Calculated properties

KAuH (C2/m)
functional: r2SCAN shifted to the HSE06 gap
refractive index at long wavelengths: 2.15
electronic permittivity: 4.61
refractive index at 589 nm: 2.27
birefringence at long wavelengths: 0.346
birefringence at 589 nm: 0.439
onset of direct absorption at 1 per μm: 1.66 eV

Cs2PtSb2 (Cmcm)
functional: r2SCAN+rVV10 shifted to the HSE06 gap
refractive index at long wavelengths: 3.03
electronic permittivity: 9.19
refractive index at 589 nm: 3.15
birefringence at long wavelengths: 0.354
birefringence at 589 nm: 1.159
onset of direct absorption at 1 per μm: 1.44 eV

K3Ag2O4 (Cmcm)
functional: r2SCAN shifted to the HSE06 gap
refractive index at long wavelengths: 2.06
electronic permittivity: 4.23
refractive index at 589 nm: 3.39
birefringence at long wavelengths: 0.576
birefringence at 589 nm: 2.882
onset of direct absorption at 1 per μm: 2.10 eV

Ba2EuBiO6 (P-1)
functional: r2SCAN shifted to the HSE06 gap
refractive index at long wavelengths: 1.95
electronic permittivity: 3.82
refractive index at 589 nm: 1.99
birefringence at long wavelengths: 0.013
birefringence at 589 nm: 0.021
Abbe number: 32

C6H2ClLi2N9 (P1)
functional: r2SCAN+rVV10 shifted to the HSE06 gap
refractive index at long wavelengths: 1.95
electronic permittivity: 3.81
refractive index at 589 nm: 2.04
birefringence at long wavelengths: 0.597
birefringence at 589 nm: 0.703
Abbe number: 14

Cr2P4O13 (P21/c)
functional: r2SCAN+U shifted to the HSE06 gap
refractive index at long wavelengths: 1.68
electronic permittivity: 2.83
refractive index at 589 nm: 1.70
birefringence at long wavelengths: 0.034
birefringence at 589 nm: 0.038
Abbe number: 51

TlCaP3O9 (P-6c2)
functional: r2SCAN shifted to the HSE06 gap
refractive index at long wavelengths: 1.63
electronic permittivity: 2.67
refractive index at 589 nm: 1.65
birefringence at long wavelengths: 0.026
birefringence at 589 nm: 0.028
Abbe number: 51

Y3TeI7 (P3m1)
functional: r2SCAN shifted to the HSE06 gap + spin-orbit coupling
refractive index at long wavelengths: 2.19
electronic permittivity: 4.81
refractive index at 589 nm: 2.34
birefringence at long wavelengths: 0.061
birefringence at 589 nm: 0.092
onset of direct absorption at 1 per μm: 2.83 eV

Rb2ThMo3O12 (C2/c)
functional: r2SCAN shifted to the HSE06 gap
refractive index at long wavelengths: 1.94
electronic permittivity: 3.78
refractive index at 589 nm: 1.99
birefringence at long wavelengths: 0.026
birefringence at 589 nm: 0.029
Abbe number: 29

RaTa2V2O11 (R-3m)
functional: r2SCAN shifted to the HSE06 gap
refractive index at long wavelengths: 1.99
electronic permittivity: 3.98
refractive index at 589 nm: 2.05
birefringence at long wavelengths: 0.009
birefringence at 589 nm: 0.004
Abbe number: 23

ZnZrF6 (zinc hexafluorozirconate) (R-3)
functional: r2SCAN shifted to the HSE06 gap
refractive index at long wavelengths: 1.47
electronic permittivity: 2.15
refractive index at 589 nm: 1.47
birefringence at long wavelengths: 0.003
birefringence at 589 nm: 0.003
Abbe number: 81

CsSnBrCl2 (I4/mcm)
functional: r2SCAN+rVV10 shifted to the HSE06 gap
refractive index at long wavelengths: 2.24
electronic permittivity: 5.04
refractive index at 589 nm: 2.46
birefringence at long wavelengths: 0.413
birefringence at 589 nm: 0.410
onset of direct absorption at 1 per μm: 1.19 eV

CsTl2AsCl6 (R-3)
functional: r2SCAN+rVV10 shifted to the HSE06 gap
refractive index at long wavelengths: 1.97
electronic permittivity: 3.87
refractive index at 589 nm: 2.04
birefringence at long wavelengths: 0.004
birefringence at 589 nm: 0.006
Abbe number: 18

CaCd(OH)2Cl2 (P3m1)
functional: r2SCAN+rVV10 shifted to the HSE06 gap
refractive index at long wavelengths: 1.76
electronic permittivity: 3.08
refractive index at 589 nm: 1.78
birefringence at long wavelengths: 0.008
birefringence at 589 nm: 0.012
Abbe number: 44

Li5TcO6 (C2/m)
functional: r2SCAN shifted to the HSE06 gap
refractive index at long wavelengths: 2.47
electronic permittivity: 6.12
refractive index at 589 nm: 2.78
birefringence at long wavelengths: 0.076
birefringence at 589 nm: 0.126
onset of direct absorption at 1 per μm: 2.79 eV

RbKNa2Te2 (P4mm)
functional: r2SCAN+rVV10 shifted to the HSE06 gap
refractive index at long wavelengths: 2.03
electronic permittivity: 4.14
refractive index at 589 nm: 2.17
birefringence at long wavelengths: 0.025
birefringence at 589 nm: 0.031
Abbe number: 9.5

monoclinic thallium gallium diselenide
functional: r2SCAN+rVV10 shifted to the HSE06 gap
refractive index at long wavelengths: 2.75
electronic permittivity: 7.56
refractive index at 589 nm: 3.07
birefringence at long wavelengths: 0.126
birefringence at 589 nm: 0.239
onset of direct absorption at 1 per μm: 2.24 eV
lab value: refractive index 2.9 (single crystal, at 633 nm, light polarisation listed as parallel, [001] acoustic wave), electronic permittivity 7.84 (in the basal plane, 300 K, Wemple-DiDomenico fit to the visible and near-infrared index)

AuF2 (gold difluoride) (Immm)
functional: r2SCAN+rVV10 shifted to the HSE06 gap
refractive index at long wavelengths: 2.06
electronic permittivity: 4.25
refractive index at 589 nm: 2.36
birefringence at long wavelengths: 0.962
birefringence at 589 nm: 1.565
onset of direct absorption at 1 per μm: 2.82 eV

Mg3Ti9O20 (P1)
functional: r2SCAN+U shifted to the HSE06 gap
refractive index at long wavelengths: 2.39
electronic permittivity: 5.73
refractive index at 589 nm: 1.98
birefringence at long wavelengths: 0.317
birefringence at 589 nm: 0.299
onset of direct absorption at 1 per μm: 0.94 eV

CoAsS (cobalt sulfarsenide) (Pmn2_1)
functional: r2SCAN shifted to the HSE06 gap
refractive index at long wavelengths: 3.91
electronic permittivity: 15.3
refractive index at 589 nm: 5.13
birefringence at long wavelengths: 0.159
birefringence at 589 nm: 0.481
onset of direct absorption at 1 per μm: 1.81 eV

Mn(IO3)2 (manganese(II) iodate) (P2_1)
functional: r2SCAN shifted to the HSE06 gap
refractive index at long wavelengths: 2.02
electronic permittivity: 4.06
refractive index at 589 nm: 2.09
birefringence at long wavelengths: 0.231
birefringence at 589 nm: 0.263
Abbe number: 18

Bi3ReO8 (I213)
functional: r2SCAN shifted to the HSE06 gap
refractive index at long wavelengths: 2.18
electronic permittivity: 4.75
refractive index at 589 nm: 2.25
Abbe number: 22
onset of direct absorption at 1 per μm: 3.94 eV
computed onset above band gap: 0.08 eV

RbNa2MnCl6 (P1)
functional: r2SCAN+U+rVV10 shifted to the HSE06 gap
refractive index at long wavelengths: 1.75
electronic permittivity: 3.07
refractive index at 589 nm: 1.81
birefringence at long wavelengths: 0.154
birefringence at 589 nm: 0.288
onset of direct absorption at 1 per μm: 1.79 eV

Na3Li2SbO5 (C2/m)
functional: r2SCAN shifted to the HSE06 gap
refractive index at long wavelengths: 1.69
electronic permittivity: 2.87
refractive index at 589 nm: 1.72
birefringence at long wavelengths: 0.007
birefringence at 589 nm: 0.010
Abbe number: 32